Computed values

Calculations on nickel tantalate in Cmmm, orthorhombic with r²SCAN (remark: not the ground state) yield a lattice constant a of 6.594 Å, a lattice constant b of 6.675 Å, a lattice constant c of 9.287 Å, a density of 8.395 g/cm³ and a mean distance to the nearest neighbour of 1.952 Å. Calculations on Fe10MnCo in P-1 with PBEsol yield a formation energy of 0.02 eV per atom. With r²SCAN, we obtain for MnCu₂GeS₄ in I4̄2m, tetragonal a lattice constant a of 5.389 Å, a lattice constant c of 10.46 Å, a density of 4.188 g/cm³, a mean distance to the nearest neighbour of 2.280 Å, a shortest distance from Cu to its first shell of neighbours of 2.291 Å and a longest distance from Cu to its first shell of neighbours of 2.291 Å. Experimentally, MnCu2GeS4 (orthorhombic, Pmn21) has a density of 4.0999 g/cm³ (X-ray density). With WC, we obtain for SnTi₃ in Pm3̄m, cubic (under biaxial strain of -1.2% in the (110) plane) a density of states within about 0.2 eV of the Fermi level of 1.479 states/eV per atom. With PBEsol, we obtain for AlTiN₂ in Cm, monoclinic a volume of 10.4 Å³ per atom. Calculations on Cd5Zn2Se3Te4 in R3m with r²SCAN-L yield a computed band gap of 0.54 eV. Calculations on MnRu2In3 in P4/mmm (on the lattice of MnCo2In3) with MS1 yield a density of states within about 0.2 eV of the Fermi level of 0.690 states/eV per atom, a spin polarisation near the Fermi level of -6.06 % and a largest spin moment on one atom of 3.208 μB. Calculations on In₂CuAg₂Ni in P3m1, trigonal (under biaxial strain of -4.5% in the (0001) plane) with OFR2 yield a computed band gap of 0.00 eV. With HSEsol, we obtain for NiRu₅W₂ in Amm2, orthorhombic (under biaxial strain of +1% in the (001) plane) a computed band gap of 0.00 eV. Calculations on a 2D form of Zr₄Se₃Te₅ with PBEsol yield a computed band gap of 0.00 eV. With PBEsol, we obtain for Sc3HfCo4 in Pmmm (-1.5% biaxial strain in the (001) plane) a longest distance from Hf to its first shell of neighbours of 2.634 Å and a strain normal to the (001) plane of 1.357 %. With r²SCAN, we obtain for ZnRhSr₂ in P2₁/m, monoclinic a lattice constant a of 6.280 Å, a lattice constant b of 4.315 Å, a lattice constant c of 8.889 Å, a density of 5.037 g/cm³, a mean distance to the nearest neighbour of 2.842 Å and a β of the conventional cell of 109.9 °. With SevenNet-l3i5 (machine-learned potential), we obtain for yttrium disilicide in P6/mmm, hexagonal (+2% [0001] uniaxial strain) an energy relative to the unstrained cell of 2.628 meV/atom and a uniaxial stress, positive in tension of 2.174 GPa. Calculations on Ca₃GeO₅ in I4/mcm, tetragonal with rigid-ion Morse (force field) (remark: without LO-TO splitting) yield a highest zone-center phonon of 937 cm⁻¹. With r²SCAN, we obtain for AlNb₂ in I4/mmm, tetragonal an elastic Debye temperature of 344.7 K. Calculations on Cu₃V in Fm3̄m, cubic with PET-OMat-S (machine-learned potential) (remark: without LO-TO splitting) yield a highest zone-center phonon of 256 cm⁻¹. With r²SCAN, we obtain for NpPSe in P4/nmm, tetragonal a formation energy of -1.40 eV per atom. With PBEsol, we obtain for InKCl₃ in R3̄, rhombohedral (remark: without LO-TO splitting) a highest zone-center phonon of 253 cm⁻¹. With PBEsol, we obtain for Ti3NbRu3Co in P4mm a formation energy of -0.55 eV per atom. Calculations on silicon dioxide in P6₃22, hexagonal (-1.6% [0001] uniaxial strain) with r²SCAN yield an electron effective mass of 0.58 electron masses. As measured, SiO2 (amorphous) has an electron mass of 0.5 m_e (film, tunnelling effective mass, thermally grown thin oxide, Fowler-Nordheim tunnelling). With PET-OMat-S (machine-learned potential), we obtain for Pt₆IrFe in I4/mmm, tetragonal a bulk modulus of 169 GPa. With PBEsol, we obtain for Zr₂SrBaO₆ in Pmma, orthorhombic (Pmma ordering, 67% unlike pairs) a highest zone-centre vibration of the computed cell of 788.2 cm⁻¹ and an energy relative to the Imm2 order of 2.420 meV/atom. With r²SCAN+D3(BJ), we obtain for C₄H₆N₂S₃ in P2₁/c, monoclinic (remark: doubtful: the cell isn't fully relaxed) a volume of 12.1 Å³ per atom. Experimentally, it has a volume of 12.83 Å³/atom (295 K, diffraction). Calculations on Ga₂RhO₆ in Pnnm, orthorhombic with PET-OMat-S (machine-learned potential) yield a shear modulus (Hill average) of 55.32 GPa, a Young's modulus (Hill average) of 143.2 GPa, a Poisson's ratio (Hill average) of 0.294, a longitudinal speed of sound in a polycrystal of 5.808 km/s, a transverse speed of sound in a polycrystal of 3.136 km/s and an elastic Debye temperature of 467.2 K. Calculations on MoV₁₁ in Immm, orthorhombic (+0.75% [010] uniaxial strain) with r²SCAN yield a volume of 13.5 Å³ per atom. Calculations on Pt₄WMoSi₆ in Pm, monoclinic ((001) biaxial strain, ε_∥ = -3%, ε_⊥ = 0) with OFR2 yield a computed band gap of 0.00 eV. With HSE06, we obtain for ZrVSi in P-62m a magnetic moment of 0.66 μB per atom. Calculations on GeSi₅C₆ in P4̄m2, tetragonal (in the unit cell of SnSi₅C₆) with r²SCAN yield a bulk modulus of 176 GPa. With PBEsol, we obtain for Ni2Te in P63/mmc a formation energy of 0.02 eV per atom. With r²SCAN+D3(BJ), we obtain for C₁₀H₁₀Cl₄N₂Pt in C2/m, monoclinic (at 1.5 GPa) a computed smallest direct gap of 1.087 eV. With PET-OMat-S (machine-learned potential), we obtain for Co₈W₃Ti in P3m1, trigonal a shear modulus (Hill average) of 101.7 GPa, a Young's modulus (Hill average) of 263.8 GPa, an elastic constant C11 of 389.7 GPa, an elastic constant C12 of 139.2 GPa, an elastic constant C13 of 135.2 GPa and an elastic constant C33 of 359.4 GPa. Calculations on GdKTe₂ in R3̄m, rhombohedral (+1.5% [11̄00] uniaxial strain) with PBEsol yield a largest spin moment on one atom of 6.953 μB, an energy relative to the unstrained cell of 1.008 meV/atom and a uniaxial stress, positive in tension of 0.621 GPa.